cubic spinel ZnGa₂O₄ by SevenNet-0 (machine-learned potential) → shear modulus (Hill average) 63.54 GPa, Young's modulus (Hill average) 168.9 GPa, elastic constant C11 214.7 GPa, elastic constant C12 140.2 GPa, elastic constant C44 90.84 GPa, Poisson's ratio (Hill average) 0.329 [measured: Young's modulus 227 GPa (polycrystal)]
Cs₂NaFeF₆ (cesium sodium iron fluoride) (Fm-3m) by PBE → largest spin moment on one atom 4.181 μB
Cd₅Zn₂SSe₆ (R3m) by Stillinger-Weber (force field) → bulk modulus 58 GPa
KSrZrNbO₆ (P4/nmm) by LDA (remark: doubtful: it includes the strain energy of another functional's geometry) → energy relative to the F-43m order 27.73 meV/atom
intermetallic AuCuSn₂ (Pnnm), (100) biaxial strain, ε∥ = +3%, ε⊥ = 0 by PBE → density of states within about 0.2 eV of the Fermi level 0.359 states/eV per atom, energy relative to the unstrained cell 18.22 meV/atom, mean in-plane stress, positive in tension 4.341 GPa
spinel Sn₃N₄ (Fd-3m) by PBEsol → bulk modulus 177 GPa [measured: bulk modulus 158 GPa (powder, high-pressure X-ray diffraction in argon)]
PbS (lead sulfide) (Fm-3m), lattice parameters set to PbSe values by PBE → shear modulus (Hill average) 24.69 GPa, Young's modulus (Hill average) 59.44 GPa, elastic constant C11 75.63 GPa, elastic constant C12 12.32 GPa, elastic constant C44 20.89 GPa [measured: unstrained PbS (Fm-3m): Young's modulus 68.95 GPa (polycrystal, resonant ultrasound spectroscopy), C44 24.8 GPa (300 K); unstrained PbS (cubic, Fm-3m): C12 29.8 GPa; unstrained PbS (galena, Fm-3m): shear modulus 31.9 GPa (single crystal, 298 K); unstrained PbS (rock salt, Fm-3m): C11 126.1 GPa (300 K)]
intermetallic IrPt₃Al₄ (Pm) by PBE+SOC → density of states within about 0.2 eV of the Fermi level 0.342 states/eV per atom
rutile GeO₂ (P4₂/mnm) by HSE06+D3(BJ) → calculated band gap 3.5 eV [measured: band gap 4.68 eV (rutile)]
Ga (I-43d), -3% uniaxial strain along [110] by PBE → density 6.138 g/cm³, mean distance to the nearest neighbour 2.817 Å, shortest distance from Ga to its first shell of neighbours 2.817 Å, longest distance from Ga to its first shell of neighbours 2.881 Å, mean transverse strain 1.351 % [measured: unstrained Ga (orthorhombic, A11, Cmce): density 5.907 g/cm³]
BaSrTi₂O₆ (barium strontium titanium oxide) (Fm-3m), +1% (110) biaxial strain by PBE → density 5.372 g/cm³, mean distance to the nearest neighbour 2.163 Å, shortest distance from Sr to its first shell of neighbours 2.805 Å, longest distance from Sr to its first shell of neighbours 2.849 Å, strain normal to the (110) plane -0.572 %
TiHfSiN (R3m) by optB88-vdW (remark: doubtful: it includes the strain energy of another functional's geometry) → energy of formation -1.1 eV per atom
InGaPSb (Pmm2) by LDA (remark: doubtful: it includes the strain energy of another functional's geometry) → energy of formation -0.1 eV per atom
fluorite-type CoSi2 (Fm-3m), at 6 GPa by r2SCAN → density of states within about 0.2 eV of the Fermi level 0.311 states/eV per atom, mean Fermi velocity 8.032 10⁵ m/s, melting point 2014 K [measured: CoSi2 (Fm-3m) at ambient pressure: melting point 1325 °C, or 1598 K]
TiWAlC (titanium tungsten aluminum carbide) (P-6m2), ordering with P-6m2 symmetry, 0% of pairs unlike by WC → density of states within about 0.4 eV of the Fermi level 0.413 states/eV per atom
Al7P3As4 (C2) by HSE06@PBE → calculated smallest direct gap 2.380 eV